{"compound": "cubic SrMgPt6O8", "space_group": "Pm-3", "method": "DFT-LDA", "V/N [Å3/atom]": 11.7}
{"compound": "hexagonal ordered PdSe0.5Te0.5", "space_group": "P-6m2", "system": "(0001) plane strained biaxially by +2%", "method": "PET-MAD-S 1.6 (machine-learned potential)", "V/N [Å3/atom]": 20.6}
{"compound": "Ta3AlC2 MAX phase", "system": "+2% axial strain in the [0001] direction", "experiment": "unstrained Ta3AlC2 (P63/mmc): volume = 13.32 Å³/atom (293 K, diffraction)", "method": "r2SCAN meta-GGA", "V/N [Å3/atom]": 13.4}
{"compound": "hexagonal ZrW4C5", "space_group": "P-6m2", "method": "MACE-MPA-0 (machine-learned potential)", "V/N [Å3/atom]": 10.8}
{"compound": "orthorhombic TiCuAl2", "space_group": "Imm2", "method": "DFT (PBE)", "V/N [Å3/atom]": 15.1}
{"compound": "monoclinic Ga2Al3NP4", "space_group": "Cm", "method": "PET-OMAD-S (machine-learned potential)", "V/N [Å3/atom]": 17.9}
{"compound": "tetragonal Fe3Co2Pt", "space_group": "P4/mmm", "system": "(001) plane strained biaxially by -0.75%", "method": "DFT (PBEsol)", "V/N [Å3/atom]": 11.8}
{"compound": "AuCu5Sn6", "space_group": "C2/m", "system": "-3% biaxial strain in the (010) plane", "method": "PET-OMat-S (machine-learned potential)", "V/N [Å3/atom]": 19.7}
{"compound": "R8 Si", "experiment": "Si (Fd-3m): volume = 20.02 Å³/atom (diffraction)", "method": "MACE-MPA-0 (machine-learned potential)", "remark": "doubtful: this method may have relaxed the cell to another structure than the given one", "V/N [Å3/atom]": 18.4}
{"compound": "tetragonal ordered In0.5Al0.5Sb", "space_group": "P-4m2", "system": "(001) plane strained biaxially by -0.75%", "method": "DFT (PBEsol)", "V/N [Å3/atom]": 31.3}
{"compound": "orthorhombic MgCdHg3S5", "space_group": "Imm2", "method": "r2SCAN meta-GGA", "V/N [Å3/atom]": 25.2}
{"compound": "rhombohedral CoCrO3", "space_group": "R3c", "method": "PBE+U", "V/N [Å3/atom]": 9.5}